We ran r2SCAN on a Ga<sub>2</sub>Ti(101) slab (space group #141) (Ga termination above Ga, Ga and Ti) and found that its work function is 4.37 eV.
When Zn vacancy in Zn3TeS2 (space group Cc) (site 4a at 0.04 0.24 0.5) is calculated with HSE06, the transition level above valence band (+2/0) is 0.34 eV, the transition level below conduction band (+2/0) is 2.24 eV, the transition level above valence band (0/-1) is 0.50 eV, the transition level below conduction band (0/-1) is 2.08 eV, the transition level above valence band (-1/-2) is 0.86 eV and the transition level below conduction band (-1/-2) is 1.72 eV.
We ran r2SCAN on an alpha-Ga<sub>5</sub>Fe<sub>6</sub>(11-1) slab (half a plane of Fe termination above Ga) and found that its surface energy is 1.83 J/m2.
We ran HSE06 on an ordered ZrSe<sub>0.5</sub>S<sub>1.5</sub>(40-1) slab (space group #12) (Se termination above S, Zr and S, from the bulk band edges) and found that its ionization energy is 6.50 eV. As measured, ZrSe0.5S1.5 (alloy, P-3m1) has an ionisation energy of 6.74 eV ((001) face, photoemission threshold).
We ran r2SCAN on an Au<sub>4</sub>V(121) slab (space group #87) (Au4V termination above Au4V) and found that its work function is 4.81 eV.
We ran r2SCAN+rVV10 on the tetragonal AgIn2AsTe2(100) surface (space group No. 119) (outermost layer AgIn2AsTe2, subsurface AgIn2AsTe2) and found that its work function is 4.38 eV.
We ran r2SCAN+rVV10 on Zn<sub>2</sub>P<sub>2</sub>S<sub>6</sub> (zinc phosphorus trisulfide) (space group #2) and found that its exfoliation energy is 15.8 meV/Å², its exfoliation energy is 50 meV/atom, its layer ionisation energy is 6.70 eV and its layer electron affinity is 3.24 eV.
We ran r2SCAN on an Au<sub>2</sub>Y<sub>3</sub>(201) slab (space group #127) (Au termination above Y) and found that its outer atoms move out from slab middle (Au) is -0.24 Å.
We ran HSE06 on a random alloy of Ag0.75Cu1.25CdGeS4 (space group Pmn21) and found that its theoretical band gap with spin-orbit coupling is 1.61 eV and its theoretical gap bowing is 0.40 eV.
When a Zr<sub>8</sub>C<sub>3</sub>N<sub>2</sub>(110) slab (space group #12) (2 Zr termination above CN) is calculated with r2SCAN, the work function is 3.17 eV.
We ran HSE06 on an orthorhombic antiperovskite Ba<sub>3</sub>GeO(100) slab (2 Ba termination above Ge, from the bulk band edges) and found that its electron affinity is 1.06 eV.
When a substitutional nitrogen impurity at the oxygen site in wolframite-type scandium tantalate (space group #13) (site 4g at 0.28 0.39 0.06) is calculated with HSE06, the emission width at 300 K (electron capture at charge 0) is 0.71 eV.